First-principles data

According to HISS, hcp Ar in P63/mmc has an electron effective mass m* of 0.60 m₀. In the lab, Ar (solid, Fm-3m) shows an electron mass of 0.5 m_e (from Wannier series of Xe impurity, impurity exciton spectra).
According to GGA-PBEsol, ordered Ta0.5Nb0.5W3 in P4/mmm has a bulk elastic modulus of 291 GPa.
At the r2SCAN+D3(BJ)-ATM+SOC level, C4H5F3O3 in P-1 (at a pressure of 6 GPa) (remark: doubtful) shows an electron effective mass m* of 4.41 m₀.
According to HSE, VLuPO in Pmma has a computed electronic band gap of 1.2 eV.
At the HSE level, Ta2ScYO8 in I-4 shows an E_form of -3.3 eV atom⁻¹.
At the r²SCAN level, Bi2Sb4O8BrCl in I4/mmm shows a hole effective mass (harmonic mean over directions) of 0.777 m₀, a G_Hill of 38.00 GPa, an E_VRH of 97.78 GPa, a single-crystal elastic constant C11 of 216.3 GPa and a single-crystal elastic constant C12 of 42.35 GPa.
According to LDA, Pt9FeMn2 in P-3m1 has a mean density of states in a window of roughly ±0.4 eV centred on EF of 0.863 states/eV per atom, a spin polarization around the Fermi energy of 3.51 % and a highest spin magnetic moment among all atomic sites of 3.807 μ_B.
According to HSE03, InRu4Nb3 in R-3m has a bulk elastic modulus of 239 GPa.
At the PET-OMat-S (machine-learned potential) level, C2H6Cd in P21/c (remark: doubtful: it includes the strain energy of another functional's geometry) shows an E_form of 0.0 eV atom⁻¹.
At the r²SCAN level, FeRu2Ti3 in P4/mmm (at a pressure of 3 GPa) shows a mean density of states in a window of roughly ±0.2 eV centred on EF of 0.236 states/eV per atom.
According to HSE, TiCrAs2 in Pmc21 has a computed electronic band gap of 0.0 eV.
According to GLLB-SC, BiSr4Br5 in C2/m has a computed direct band gap of 2.995 eV.
According to r²SCAN, Cu2LuO4 in I41/a (uniaxially strained by +2% along [001]) has an atomic volume of 11 Å^3/atom.
According to r²SCAN, Ir2Mo5Nb in P-4m2 has an E_form of -0.2 eV atom⁻¹.
According to PET-MAD-S 1.6 (machine-learned potential), Sc2GaN3 in Cmcm (Cmcm configuration, 22% heteroatomic pairs) has a configurational energy (Amm2 ordering taken as zero) of -14.71 meV per atom.
According to optPBE-vdW, CrTi2N in P63/mmc has a magnetic moment per atom of 0.5 Bohr magnetons per atom.
At the PET-MAD-S 1.6 (machine-learned potential) level, Al4NP2As in P3m1 shows an E_form of -0.6 eV atom⁻¹.
At the GGA-PBEsol level, BiAg3Se4 in P-43m shows a mean density of states in a window of roughly ±0.2 eV centred on EF of 0.601 states/eV per atom, a G_Hill of 8.54 GPa, an E_VRH of 24.35 GPa, a single-crystal elastic constant C11 of 60.90 GPa, a single-crystal elastic constant C12 of 51.45 GPa and a single-crystal elastic constant C44 of 12.68 GPa.
At the GGA-PBEsol level, MnCrF5 in C2/c (remark: doubtful) shows an electron effective mass m* of 1.80 m₀.
According to r²SCAN, Cd2Sn3O8 in C2/m has a cell length a of 10.94 angstrom, a unit-cell edge length b of 6.327 angstrom, a lattice constant c of 5.388 angstrom, a density ρ of 6.619 g/cm^3, a ⟨dNN⟩ of 2.087 angstrom and a lattice angle β of the conventional cell of 107.5 deg.
According to r2SCAN+SOC, Bi3La4Te in Pmmm has a mean density of states in a window of roughly ±0.4 eV centred on EF of 0.366 states/eV per atom.
According to GGA-PBEsol, Co6PdPt5 in Immm (biaxial ε∥ = +1.6%, (001) plane) has a mean density of states in a window of roughly ±0.4 eV centred on EF of 1.175 states/eV per atom, a spin polarization around the Fermi energy of -58.86 %, a highest spin magnetic moment among all atomic sites of 1.900 μ_B and a direction-averaged in-plane stress σip (positive for tension) of 4.683 GPa.
According to PET-OMat-S (machine-learned potential), In3Gd3Si in Imm2 has an E_form of -0.5 eV atom⁻¹.
According to GGA-PBEsol, WCs2Br4I2 in I4/mmm (remark: doubtful: a missing or small moment may come from starting with too little spin, or none) has a mean density of states in a window of roughly ±0.2 eV centred on EF of 1.166 states/eV per atom.
At the GGA-PBEsol level, AlInPAs in Pmm2 (uniaxially strained by +3% along [001]) shows a lowest zone-center optical phonon frequency (negative if imaginary) of 75.99 cm^-1.
According to B3LYP, Zn2CaO3 in Immm (at a pressure of 15 GPa) has a computed direct band gap of 4.447 eV.
At the MS-PBEl level, Ga3PBi2 in P4/mmm (constrained to the In3PBi2 lattice) shows a computed electronic band gap of 0.0 eV.
At the LDA level, C6Cl4Se6Ru2 in C2/m (at a pressure of 2 GPa) shows an atomic volume of 22 Å^3/atom.
At the HSE06+D3 level, Cl in Cmce (+0.75% uniaxial strain along [100]) shows a cell length a of 6.790 angstrom, a unit-cell edge length b of 4.445 angstrom, a lattice constant c of 8.402 angstrom, a density ρ of 1.857 g/cm^3, a ⟨dNN⟩ of 1.971 angstrom and a shortest Cl–neighbor distance in the first coordination shell of 1.971 angstrom. As measured, Cl (Cmce) has a = 6.18, b = 4.417, c = 8.171 Å (55 K, diffraction, on the paper's own axes). As measured, unstrained Cl2 (solid, Cmce) has a density of 2030 kg/m³ (solid at low temperature).
According to GGA-PBEsol, Al4Rh2Mn in R-3m (constrained to the MnCo2Al4 lattice) has a ⟨dNN⟩ of 2.412 angstrom and a mean Rh-site bond distance (CN = 11) of 2.552 angstrom.
At the evGW0@r2SCAN level, TiNBr in R-3m (-0.75% biaxial strain in the (0001) plane) shows a computed direct band gap of 2.507 eV.
According to r²SCAN, GaInAg2Au8 in C2/m (ordered variant in C2/m) has a mean density of states in a window of roughly ±0.4 eV centred on EF of 0.283 states/eV per atom.